DFT results

With LDA, we obtain for TiPdGe [F-43m] a C44 of 81.15 GPa, a VRH Poisson's ratio of 0.340, a longitudinal wave velocity of the polycrystalline aggregate of 5.607 km/s, an isotropic aggregate VS of 2.762 km/s and a Debye characteristic temperature from elastic data of 362.4 K. Calculations on Y₃GaN₄ [P4̄m2] (at the lattice parameters of In₃GaN₄) with B3LYP yield a theoretical Eg^dir of 3.442 eV. In the lab, AlAs (F-43m) shows a Poisson's ratio of 0.3 (zincblende), a microindentation hardness of 5 GPa (sphalerite, 50 g load), a longitudinal speed of sound of 5.7 km/s (approximate, derived from GaAs/AlAs superlattice line frequencies with elastic model, along growth axis, Raman folded acoustic phonons) and a Debye temperature of 417 K (sphalerite). Calculations on B3 AlAs with PBEsol yield a VRH Poisson's ratio of 0.269, a Vickers hardness (empirical model) of 5.976 GPa, a longitudinal wave velocity of the polycrystalline aggregate of 5.817 km/s, an isotropic aggregate VS of 3.273 km/s and a Debye characteristic temperature from elastic data of 381.8 K. Calculations on LuLi [Pm3̄m] (at the lattice parameters of LuAu) with r2SCAN yield an intrinsic resistivity at 300 K of 23.5 micro-ohm cm. With PBEsol, we obtain for AuCu3-type ScGa₃ a VRH Poisson's ratio of 0.275, a longitudinal wave velocity of the polycrystalline aggregate of 4.727 km/s, an isotropic aggregate VS of 2.632 km/s and a Debye characteristic temperature from elastic data of 341.6 K. Calculations on MgGeN₂ [R3m] with PBEsol on HSE06 bands + SOC yield a spherically averaged electron mobility μn (300 K) of 888.3 cm² V⁻¹ s⁻¹, a basal-plane electron mobility at 300 K of 988.5 cm² V⁻¹ s⁻¹, a c-axis electron mobility μn (300 K) of 687.8 cm² V⁻¹ s⁻¹, a mean mobility of electrons parallel to the strained plane at T = 300 K of 988.5 cm² V⁻¹ s⁻¹ and an out-of-plane electron mobility at 300 K under in-plane strain of 687.8 cm² V⁻¹ s⁻¹. With WC, we obtain for IrCuGa2 [P4/mmm] a near-Fermi-level density of states (DOS, window half-width ≈ 0.2 eV) of 0.370 states/eV per atom and an average vF of 4.459 10⁵ m/s. Calculations on KYO₂ [R3̄m] with PBEsol yield a K0 of 88 GPa. Calculations on ScInYN₃ [P3m1] with PBEsol (remark: without LO-TO splitting) yield an ω_max(Γ) of 587 cm-1. Experiment gives BAs (F-43m) a band gap of 1.83 eV (zincblende, single crystal, UV-Vis transmission). With LDA, we obtain for cubic BAs a theoretical band gap Eg of 1.11 eV. With BLYP, we obtain for Hf₂Ge [I4/mcm] (-1.2% isotropic strain within the (001) plane) (remark: doubtful: the k-mesh, or the interpolation on it, may be too coarse) a near-Fermi-level density of states (DOS, window half-width ≈ 0.2 eV) of 0.452 states/eV per atom. Calculations on WCu [P4/nmm] with PBE yield a mean atomic volume of 14.4 Å³/atom. With r2SCAN, we obtain for Ba2NBr [R-3m] a formation energy of -1.52 eV/atom. Calculations on TiW₂ [I4/mmm] with PBEsol yield a K0 of 229 GPa. With PBEsol, we obtain for Mg3LuSc2 [P-3m1] a mean atomic volume of 23.4 Å³/atom. With PBEsol, we obtain for RhNiAl₂ [P4/mmm] a mean atomic volume of 12.5 Å³/atom. When BaCdO2 (Pnma) is measured, the volume is 16.86 Å³/atom (diffraction). With PBEsol, we obtain for BaCdO₂ [P4/mmm] a mean atomic volume of 17.1 Å³/atom. With PBEsol, we obtain for PbGeSeTe [R3m] a formation energy of -0.29 eV/atom. With PET-MAD-S 1.6 (machine-learned potential), we obtain for Ga₂BP₃ [P3m1] a K0 of 100 GPa. With PBEsol, we obtain for RuAu [P-6m2] a formation energy of 0.52 eV/atom. When Al (Fm-3m) is measured, the C44 is 28 GPa (fcc, single crystal, 298 K), the Poisson's ratio is 0.347 (treated as isotropic solid), the longitudinal speed of sound is 6.35 km/s (commercial purity 1100-O), the transverse speed of sound is 3.13 km/s (at 5 MHz) and the Debye temperature is 394 K (fcc). With LDA, we obtain for fcc Al a C44 of 37.59 GPa, a VRH Poisson's ratio of 0.322, a longitudinal wave velocity of the polycrystalline aggregate of 6.774 km/s, an isotropic aggregate VS of 3.470 km/s and a Debye characteristic temperature from elastic data of 461.2 K. When unstrained CaF2 (Fm-3m) is measured, the band gap is 12.0 eV. With HSE06, we obtain for fluorite CaF₂ (-1% isotropic strain within the (001) plane) a theoretical band gap Eg of 9.53 eV. Calculations on defect chalcopyrite CdIn₂Se₄ with PBEsol yield a formation energy of -0.53 eV/atom. Experimentally, unstrained CdTe (zincblende, F-43m) has a hole mass of 0.66 m_e (77 K). With PBE, we obtain for zinc-blende CdTe [F4̄3m] (-0.5% isotropic strain within the (110) plane) a directional harmonic mean hole mass ⟨1/mh*⟩⁻¹ of 0.155 m₀.